DFT results

When double perovskite Cs2NaFeCl6 in Fm-3m is calculated with RPBE (remark: without LO-TO splitting), the highest-frequency Γ mode without LO–TO splitting is 248 1/cm. When it is measured, the highest zone-centre phonon is 299.7 cm⁻¹ (single crystal, 110 K, polarised Raman scattering). We ran optB86b-vdW on hexagonal cadmium selenide and found that its B_0 is 49 GPa. Experiment gives it a bulk modulus of 53 GPa. We ran MS2 on Cs2AgBiCl6 double perovskite in Fm-3m and found that its unit-cell edge length a is 10.809 Å. In the lab, it shows a = 10.775 Å (powder X-ray diffraction at room temperature). When orthorhombic antimony selenide (at the r2SCAN+rVV10 geometry) is calculated with evGW0, the calculated E_g (direct) is 1.52 eV. When Sb2Se3 (Pnma) is measured, the smallest direct gap is 1.17 eV (orthorhombic, 298 K). When Na2Ti6O13 in C2/m is calculated with optB86b-vdW, the mean atomic volume is 12.2 A^3/atom. Experimentally, it has a volume of 12.20 Å³/atom (diffraction). When skutterudite LaRu4P12 is calculated with BEEF-vdW, the unit-cell edge length a is 8.120 Å. When it is measured, a = 8.06 Å (filled skutterudite, high-pressure synthesis). We ran HSEsol on BeTe in F-43m and found that its calculated E_g (direct) is 4.45 eV. As measured, BeTe (F-43m) has a smallest direct gap of 4.1 eV (zinc blende, 300 K, optical reflection). We ran optB86b-vdW on marcasite-type OsP2 in Pnnm and found that its unit-cell edge length a is 5.120 Å, its b-axis lattice constant is 5.924 Å and its c is 2.938 Å. Measurements on it find a = 5.101, b = 5.902, c = 2.918 Å (diffraction, on the paper's own axes).